Simulation summary

According to PBE, BaSrCoNiO5 (Pmmm) (at 8 GPa) has a volume per atom of 12.3 Å^3/atom.
At the PET-OMat-S (machine-learned potential) level, lead titanium hafnium oxide (Pb₂TiHfO₆) (Pmm2, no. 25) (-2% (001) biaxial strain) shows a volume per atom of 14.1 Å^3/atom.
According to PBEsol, pyrochlore Ta₂Pb₂O₇ (Fd3̄m, no. 227) has a volume per atom of 13.9 Å^3/atom.
Experimentally, unstrained PbTiO3 (P4mm) has a volume of 12.63 Å³/atom (diffraction). According to PBEsol, tetragonal PbTiO3 (P4mm) (-1% biaxial strain in the (001) plane) has a volume per atom of 12.8 Å^3/atom.
At the PBE level, FeCo₃PtNi₃ intermetallic (P4mm, no. 99) (+2% uniaxial strain parallel to [001]) shows a volume per atom of 11.7 Å^3/atom.
At the PBE level, sodium lithium niobium selenide (NaLiNbSe₂) (P3m1, no. 156) shows a volume per atom of 22.3 Å^3/atom.
At the PBEsol level, HfWO5 (Pm) (+3% biaxial strain in the (100) plane) shows a volume per atom of 14.2 Å^3/atom.
When BiScO3 (C2) at ambient pressure is measured, the volume is 13.73 Å³/atom (diffraction). At the PBEsol level, BiScO3 (R3m) (at 2.5 GPa) shows a volume per atom of 14.1 Å^3/atom.
At the PET-MAD-S 1.6 (machine-learned potential) level, Pt3Ni3Sn2 (P-4m2) (-0.8% uniaxial strain along [110]) shows a volume per atom of 14.5 Å^3/atom.
According to PET-OMAD-S+D3(BJ) (machine-learned potential), YOI (P4/nmm, no. 129) has a volume per atom of 21.6 Å^3/atom.
According to PBE, iron cobalt nickel boride (FeCoNi₂B₄) (Pm, no. 6) (-3.6% uniaxial strain parallel to [100]) has a volume per atom of 7.8 Å^3/atom.
According to rev-vdW-DF2, HgPbSSe (R3m, no. 160) (pressure: 2 GPa) has a volume per atom of 30.6 Å^3/atom.
At the SevenNet-0 (machine-learned potential) level, SnGeSi₂O₈ (Imm2, no. 44) shows a volume per atom of 9.6 Å^3/atom.
According to rev-vdW-DF2, ReSnSe₂Te₂ (Pm, no. 6) (pressure: 4.5 GPa) has a volume per atom of 23.4 Å^3/atom.
At the MACE-MPA-0 (machine-learned potential) level, rubidium magnesium lanthanum arsenide (RbMg₄LaAs₄) (P2/m, no. 10) shows a volume per atom of 26.1 Å^3/atom.
At the r²SCAN level, WMoN2 (P3m1) (+3% biaxial strain in the (0001) plane) shows a volume per atom of 10.5 Å^3/atom.
At the PET-OMat-S+D3(BJ) (machine-learned potential) level, vanadium aluminum oxide (VAl₃O₆) (R3, no. 146) (+2% (0001) biaxial strain) shows a volume per atom of 9.3 Å^3/atom.
According to PBE, CdMn5Te6 (C2/m) has a volume per atom of 23.9 Å^3/atom.
According to MACE-MPA-0 (machine-learned potential), iron nickel boride (FeNiB₂) (Amm2, no. 38) (-1.5% (001) biaxial strain) has a volume per atom of 7.7 Å^3/atom.
According to PET-MAD-S 1.6 (machine-learned potential), ordered Hf₀.₇₅Ti₀.₂₅O₂ (Pmm2, no. 25) has a volume per atom of 10.9 Å^3/atom.
According to PBE+D3(BJ), ZnSiN2 (P-6m2) (at 6 GPa) has a volume per atom of 11.0 Å^3/atom.
According to PBE, AlGaPSb (Pmm2, no. 25) has a volume per atom of 25.6 Å^3/atom.
According to revTPSS, ZrAl intermetallic (P4/mmm, no. 123) has a volume per atom of 18.9 Å^3/atom.
At the r²SCAN level, lead bismuth ruthenium oxide (PbBi₂RuO₆) (Pmm2, no. 25) shows a volume per atom of 16.4 Å^3/atom.